DFT results

| Compound | Space group | Case | Method | Remark | Result | experiment |
|---|---|---|---|---|---|---|
| tetragonal Zn2HgMgS4 | #121 | Al in an interstitial position | the study of a defect (r2SCAN, against HSE06's band edges) | - | defect formation energy E_f (E_F at midgap, most favorable chemical potentials) 2.69 eV; interstitial E_f at E_F = E_g/2 (elemental chemical potential) 0.18 eV | - |
| orthorhombic TiBi2O5 | #36 | (010) slab | PBEsol | - | surface formation energy 0.7 J/m² | - |
| tetragonal BiIn7Rb2 | #99 | - | r2SCAN+rVV10 | - | magnetization M 0.0 Bohr magnetons per atom | - |
| monoclinic Zn3Au2Ba | #12 | - | r2SCAN | - | cell volume per atom 22 Å³/atom | - |
| Nb3Cr3N | Fd-3m | (311) surface, no spin | PBEsol | - | surface formation energy 3.2 J/m² | - |
| orthorhombic CuLu2CsSe4 | #63 | - | r2SCAN | - | bulk modulus K 51 GPa | - |
| tetragonal GaAg2BO4 | #82 | - | HSE06 | - | calculated bandgap 2.1 eV | - |
| trigonal Zr3Sc2N4 | #164 | - | r2SCAN | the magnetic order is undecided | magnetization M 0.0 Bohr magnetons per atom | - |
| hexagonal TiAcGe3 | #194 | - | r2SCAN | - | shear modulus μ 66 GPa; elastic modulus (E) 161 GPa | - |
| CuRuO4 | P21/c | - | r2SCAN | - | mass density 6.26 g/cc; energy relative to competing phases 36 meV atom⁻¹; energy of cohesion 4.44 eV atom⁻¹; DOS at the Fermi level 0.55 per eV per atom | - |
| orthorhombic SnCu2BaSe4 | #40 | - | r2SCAN+rVV10 | - | cell volume per atom 26 Å³/atom | volume 26.37 Å³/atom (298 K, diffraction) |
| monoclinic Ag2VO6P | #12 | - | HSE06 | - | magnetization M 0.0 Bohr magnetons per atom | - |
| orthorhombic DyK2Cl5 | #62 | - | r2SCAN+rVV10 | 4f moments left out | magnetization M 0.0 Bohr magnetons per atom | - |
| monoclinic ZrMg2 | #12 | - | r2SCAN | - | shear modulus μ 27 GPa; elastic modulus (E) 71 GPa | - |
| tetragonal BiCa2 | #139 | - | r2SCAN | - | magnetization M 0.0 Bohr magnetons per atom | - |
| monoclinic TiGa24Ge5O48 | #10 | - | r2SCANh | - | bandgap calculated with spin–orbit coupling (SOC) 4.05 eV; mass density 5.62 g/cc; energy relative to competing phases 4 meV atom⁻¹ | - |
| triclinic Ba7Zn8WC8O24F16 | #1 | - | HSE06 | - | calculated bandgap 2.7 eV | - |
| HfTi2Sn | Cmcm | - | r2SCAN | - | shear modulus μ 69 GPa; elastic modulus (E) 172 GPa | - |
| ZnSn2O5 | Cmcm | (110) surface | r2SCAN | - | IP 6.5 eV | - |
| cubic HgCu4Gd | #216 | - | r2SCAN | - | shear modulus μ 50 GPa; elastic modulus (E) 131 GPa | - |
| orthorhombic SnGe7O16 | #47 | - | HSE06 | - | cell volume per atom 10 Å³/atom | - |
| Mg2HgS3 | Fdd2 | - | a learned potential, harmonic, on a structure that the potential relaxed and DFT didn't | - | lowest Γ-point optical phonon frequency from a machine-learned potential (negative if imaginary) 31 cm^-1; maximum phonon frequency at Γ from a machine-learned interatomic potential (no NAC) 390 cm^-1; lowest vibrational wavenumber among modes that double the unit cell (machine-learned force field, negative when imaginary) 20 cm^-1; most negative phonon frequency (MLIP, 0 if no imaginary modes) 0 cm^-1; MLIP maximum phonon frequency 418 cm^-1; MLIP-predicted mean phonon wavenumber 222 cm^-1 | - |
| Ca2V2O7 | C2/m | - | r2SCAN | - | cell volume per atom 15 Å³/atom | - |
| beta-ZnP2 | #14 | carriers: electrons | HSE06 | - | effective mass m* of electrons along the axis of smallest mass from the HSE06 hybrid functional 0.17 m_e; HSE06 electron effective mass along the heaviest direction 1.19 m_e; density of states effective mass for electrons m_de with the HSE06 hybrid functional 0.48 m_e; assured electron DOS mass m_de calculated with the HSE06 hybrid functional 0.48 m_e; n-type Fermi surface complexity factor N_v*K* from HSE06 1.4; assured N_v*K* for electrons (HSE06) 1.4 | - |
| cubic Al3InP4 | #215 | Cu substitutional on In | the study of a defect (r2SCAN, against HSE06's band edges) | - | defect formation energy E_f (E_F at midgap, most favorable chemical potentials) 1.51 eV | - |
| Ag8Zn3Sc4ZrF28 | P1 | - | r2SCAN | - | magnetization M 0.0 Bohr magnetons per atom | - |
| tetragonal Zn2SiSe4 | #121 | - | r2SCAN+rVV10 | - | mass density 4.79 g/cc; energy relative to competing phases 5 meV atom⁻¹; energy of cohesion 3.39 eV atom⁻¹ | - |
| orthorhombic SnCa | #63 | (010) slab | r2SCAN | on (010), N next to Ca, H to Ca and Sn | kinetic barrier to dissociation of surface-bound NH3 with the r2SCAN meta-GGA 1.33 eV; ΔE‡_diss from NH3(g) (r²SCAN) 0.55 eV; transition-state energy E_TS for dissociative adsorption of NH3 (r²SCAN) 0.547 eV | - |
| rhombohedral BaK4I6 | #167 | (10-10) slab | r2SCAN+rVV10 | - | surface formation energy 0.2 J/m² | - |
| tetragonal Pd2BaP4 | #139 | (211) slab | r2SCAN | - | r2SCAN E_ads(H2S, molecular) -0.48 eV | - |
| karrooite (Ti2MgO5) | - | Co substitutional on Mg | the study of a defect in HSE06 (with r2SCAN's lattice and size correction) | - | depth of the defect donor level from the conduction band edge (HSE06 hybrid functional) 2.72 eV; min(E_T − E_V, E_C − E_T) for the deepest defect level in HSE06 1.78 eV | - |
| tetragonal SnLaO | #129 | - | r2SCAN+rVV10 | - | cell volume per atom 24 Å³/atom | - |